formula & symmetry & method & calculated band-gap energy [eV] & measured \\
\hline
cubic Fe$_4$Co$_4$GaAl$_4$Si$_3$ & P$\bar{4}$3m & r2SCAN & 0.00 & - \\
orthorhombic ZnN$_2$O$_2$F$_4$ & Pmmn & HSE06 & 3.09 & - \\
tetragonal potassium magnesium antimonide KMgSb & P4/nmm & HSE06 & 1.88 & - \\
K4Sr28Sn11Bi28 & P222 & HSE06 & 0.43 & - \\
orthorhombic Zn$_2$SiO$_4$ & Fddd & r2SCAN & 3.16 & Zn2SiO4 (willemite, R-3): band gap = 5.4 eV \\
tetragonal PaGeTe & I4/mmm & r2SCAN+rVV10 & 0.00 & - \\
tetragonal PaMgCAs & P4/nmm & HSE06 & 0.90 & - \\
ZrP2O6S & I-42d & HSE06 & 3.44 & - \\
monoclinic GeSiTe$_3$ & C2 & HSE06 & 1.67 & - \\
orthorhombic sodium magnesium aluminum selenide NaMg$_2$AlSe$_4$ & Pmn2$_1$ & DD-r2SCANH with spin-orbit coupling & 4.59 & - \\
orthorhombic KSi$_3$As$_3$ & Cmc2$_1$ & HSE06 & 1.68 & - \\
tetragonal potassium bismuth titanium oxide KBiTi$_2$O$_6$ & P4mm & r2SCAN & 2.78 & K0.5Bi0.5TiO3 (alloy, P4mm): optical gap = 3.01 eV (ceramic, direct-gap Tauc plot, UV-visible Tauc plot) \\
Na4CaBi2 & P21/m & G0W0 with spin-orbit coupling & 0.58 & - \\
orthorhombic magnesium gallium aluminum oxide MgGaAlO$_4$ & Imma & HSE06 & 5.35 & - \\
monoclinic MgIn$_2$GeAsP$_3$ & Cm & HSE06 & 1.77 & - \\
monoclinic iron platinum oxide Fe$_2$Pt$_2$O$_7$ & C2/c & r2SCAN+U & 1.05 & - \\
orthorhombic LuBiTeO$_6$ & P2$_1$2$_1$2$_1$ & HSE06 & 4.45 & - \\
triclinic CdIn$_3$AsSe$_4$ & P1 & an optimally tuned hybrid with spin-orbit coupling & 1.73 & - \\
CsClF2 & R-3m & HSE06 & 5.47 & - \\
tetragonal barium lanthanum zinc oxide BaLa$_2$ZnO$_5$ & I4/mcm & HSE06 & 4.66 & optical gap = 4.7 eV (roughly, from a Tauc plot for an indirect gap, at an unstated temperature, by diffuse reflectance, on a powder) \\
Hg2Zn3S5 & C2 & DD-RSH-CAM with spin-orbit coupling & 2.37 & - \\
trigonal gallium aluminum nitride GaAlN$_2$ & P3m1 & B3LYP & 4.53 & - \\
monoclinic AgAuAs$_2$Te$_2$ & P2$_1$/c & HSE06 & 0.82 & - \\
Ni5Cu2Be5Zn2 & P4mm & r2SCAN & 0.00 & - \\